SrTlB<sub>2</sub>O<sub>6</sub> (R-3, #148) by r2SCAN → D(E) averaged from about 0.2 eV below to about 0.2 eV above E<sub>F</sub> 0.482 states/eV per atom
SbRh3 (Pm-3m), +2.4% biaxial strain in the (001) plane, other dimensions held by SCAN → theoretical band gap 0.0 eV
ZrGeO<sub>4</sub> (Cmmm, #65), under biaxial strain of +0.75% in the (001) plane by rigid-ion Morse (force field) → E(ε) − E(0) 1.973 meV atom⁻¹, mean in-plane stress σ<sub>∥</sub> (positive = tensile) 3.785 GPa
Sr<sub>2</sub>AuO<sub>2</sub>Br (R-3m, #166) by SevenNet-l3i5 (machine-learned potential) (remark: without LO-TO splitting) → top zone-centre optical mode 522 1/cm
LaScO3 (P-6m2) by PBEsol → ⟨ε<sub>∞</sub>⟩ 4.006, zero-frequency electronic refractive index (directional average) 2.002 [experiment: LaScO3 (Pnma): refractive index = 2.11 (film, ellipsometry at 400 nm)]
Ti<sub>3</sub>S<sub>2</sub>Se<sub>3</sub>Te (P3m1, #156) by LDA → E<sub>form</sub> -1.2 eV atom⁻¹
ZrTi<sub>2</sub>B<sub>6</sub> (R-3m, #166), in the unit cell of Ti<sub>2</sub>GaB<sub>6</sub> by vdW-DF-cx → D(E) averaged from about 0.2 eV below to about 0.2 eV above E<sub>F</sub> 0.129 states/eV per atom
Pt<sub>3</sub>TeSe<sub>5</sub> (R3, #146) by rVV10 → incompressibility 53 GPa